DFT results

Crystal  Space group  Case  Theory  Remark  Result  measured
ordered MoSe1.5Te0.5  Pmm2, no. 25  As incorporated on the Se sublattice (site 1 of 3), dopant: As, 16.7%  r²SCAN+rVV10  -  computed energy separation between the highest filled and lowest empty states 0.000 eV  -
Ti4C3N  Pm-3m, no. 221  -  DFT-PBEsol  -  mean density of states in a window of roughly ±0.4 eV centred on EF 0.240 states/eV per atom  -
Ba4Zn2AsPBi2  Cm, no. 8  -  DFT-PBE  -  Ba2ZnAsBi–Ba2ZnPBi mixing energy (Ima2 endmembers as reference) -0.220 meV/atom  -
In3Ga3P5As  Cm, no. 8  -  MACE-MPA-0 (machine-learned potential)  -  shear modulus (VRH average) 32.98 GPa; Hill Young's modulus EH 85.34 GPa; Poisson's ratio (Hill) 0.294; empirically estimated Vickers hardness 4.980 GPa  -
Cd3SSeTe  Cm  -  DFT-PBEsol  -  lowest optical phonon frequency at Γ (imaginary shown as negative) 38.00 cm^-1  -
LaAl2Ge2  P-3m1  -  PET-OMAD-S (machine-learned potential)  -  E_form -0.49 eV/atom  -
Cd2HgZnS4  P3m1  -  DFT-PBEsol  -  length of lattice vector a 4.034 Å; cell parameter along the c axis 13.31 Å  -
nickel monoaluminide (NiAl)  Pmmn, no. 59  (001)-oriented surface, 5.1 Å thin film  DFT-r2SCAN  -  work function Φ 3.85 eV  NiAl (CsCl structure (B2), Pm-3m): work function 4.81 eV ((110) face, photoemission low-energy cutoff)
ordered Ga0.5Al0.5As  P1, no. 1  neutral Ga monovacancy (site 2 of 3), 24 atoms/cell  DFT (LDA)  -  average outward displacement of the defect's nearest neighbors -0.196 Å; maximum host-atom displacement Δr_max 0.247 Å  -
wurtzite boron phosphide  -  Si incorporated on the P sublattice, 1 out of 18  DFT (LDA)  doubtful: it includes the strain energy of another functional's geometry  energy of substitution 1.68 eV  -
InSb3Te6  Cm, no. 8  -  PBE+D3(BJ)  -  cell volume per atom 31.1 Å^3/atom  -
ordered Si2.5Ge1.5C  I-4m2, no. 119  (100)-oriented surface, 3.6 Å thin film  DFT (LDA)  doubtful: it includes the strain energy of another functional's geometry  specific surface energy 0.93 J m⁻²  -
CdZnSSe  R3m, no. 160  -  PBE+D3(BJ)  -  cell volume per atom 24.0 Å^3/atom  -
nickel disilicide (NiSi2)  I4/mcm, no. 140  (100)-oriented surface, 5.5 Å thin film  DFT-r2SCAN  -  computed E_gap 0.00 eV  -
rock-salt LiCl  Fm-3m  (110) surface, 7.2 Å film  DFT-PBE  -  EA 1.71 eV  -
Ta2NbC3  I4/mmm, no. 139  -  PET-OMAD-S (machine-learned potential)  -  single-crystal elastic constant C44 111.0 GPa; Poisson's ratio (Hill) 0.282; polycrystalline longitudinal sound velocity 6.364 km s⁻¹; transverse wave speed cT in a polycrystalline solid 3.507 km s⁻¹; θD from the mean sound velocity 523.6 K  -
ordered Mg0.5Cd0.5Te  R3m, no. 160  (11-20)-oriented surface, 4.6 Å thin film  DFT-HSE06  -  computed smallest direct gap 3.187 eV  -
AuAg  P-6m2  (11-20) surface, 10.1 Å film  DFT-PBEsol  -  average distance from each atom to its closest neighbor 2.783 Å; slab thickness between the outermost nuclei 8.526 Å; closest atom–atom distance 2.728 Å  -
Nb2CN  R-3m, no. 166  (11-20)-oriented surface, 7.8 Å thin film  DFT-PBEsol  -  specific surface energy 2.96 J m⁻²  -
TiWO5  Cc, no. 9  Ta incorporated on the W sublattice, 1 out of 4  DFT-PBEsol  -  length of lattice vector a 12.54 Å; lattice parameter b 4.813 Å; cell parameter along the c axis 5.443 Å; mean distance between the dopant and its 6 nearest neighbours 1.987 Å; volumetric strain based on volume per atom 0.495 %  -
Ga5PAs2Sb2  R3m  (11-20) surface, 4.1 Å film  DFT-PBEsol  -  EA 3.80 eV  -
1T-platinum ditelluride  -  (10-10)-oriented surface, 14.0 Å thin film  DFT-PBE  -  work function Φ 4.79 eV  PtTe2 (1T, P-3m1): work function 4.65 eV (single crystal, (001) face, ultraviolet photoelectron spectroscopy)
theta-alumina  -  (001)-oriented surface, 5.5 Å thin film  DFT-PBEsol  -  specific surface energy 1.16 J m⁻²  Al2O3 (phase not stated): mean surface energy 0.905 J/m² (face)
Li2Au3Sn  C2/m, no. 12  -  LDA (VWN)  -  mean density of states in a window of roughly ±0.2 eV centred on EF 0.279 states/eV per atom  -